{"compound": "delafossite copper indium oxide", "space_group": "R3̄m, No. 166", "method": "HSE", "calculated least direct gap [eV]": 2.64}
{"compound": "La₂Te(001) surface", "space_group": "I4/mmm, No. 139", "method": "r2SCAN+rVV10", "work function [eV]": 2.3}
{"compound": "GaNb₈", "space_group": "Fmmm, No. 69", "method": "r²SCAN", "bulk modulus [GPa]": 173}
{"compound": "Zr4BN2", "space_group": "C2/m", "method": "r2SCAN, harmonic", "lowest optical phonon at Γ (negative if imaginary) by r2SCAN [cm⁻¹]": 143, "highest phonon at Γ without the LO shift by r2SCAN [cm⁻¹]": 646, "lowest phonon among the waves that double the cell (negative if imaginary) by r2SCAN [cm⁻¹]": 79, "most imaginary phonon (negative, or 0 if there is none) by r2SCAN [cm⁻¹]": 0, "top of the phonon spectrum by r2SCAN [cm⁻¹]": 646, "mean phonon frequency by r2SCAN [cm⁻¹]": 319}
{"compound": "La3Lu2Ga3O12", "space_group": "Ia-3d", "method": "r²SCAN", "formation energy [eV per atom]": -3.2}
{"compound": "HgGd₂", "space_group": "Pnma, No. 62", "method": "r2SCAN+rVV10", "magnetic moment [μB per atom]": 0.0}
{"compound": "InIrLi₂", "space_group": "F4̄3m, No. 216", "method": "GGA-PBEsol", "bulk modulus [GPa]": 92}
{"compound": "ordered Hg₀.₅Cd₀.₅O", "space_group": "C2/m, No. 12", "method": "r2SCANh", "volume [Å³ per atom]": 16, "experiment": "volume = 15.04 Å³/atom (diffraction)"}